Calculated properties

Ga$_3$Al$_2$N$_3$Bi$_2$ (R3m) by PBEsol → V/N 17.2 Å^3/atom
ZrCoBi (F-43m) by PBEsol → V/N 19.3 Å^3/atom
tetragonal NdPd₂Si₂ (#139), +1.6% biaxial strain in the (001) plane by PBEsol → V/N 17.5 Å^3/atom
Ti$_2$Se (P$\bar{3}$m1) by LDA → V/N 16.7 Å^3/atom; vs experimental value: Ti2Se (Pnnm): volume 16.46 Å³/atom (diffraction)
ZrP$_2$ (Pnma) by MACE-MPA-0 (machine-learned potential) → V/N 16.2 Å^3/atom; vs experimental value: volume 16.69 Å³/atom (diffraction)
YScAl$_2$N$_4$ (P2/m) by optB88-vdW → V/N 10.8 Å^3/atom
A15 V$_3$As, +1% biaxial strain in the (110) plane by PBEsol → V/N 12.9 Å^3/atom
KYCuO3 (Imm2) by SevenNet-0 (machine-learned potential) → V/N 13.9 Å^3/atom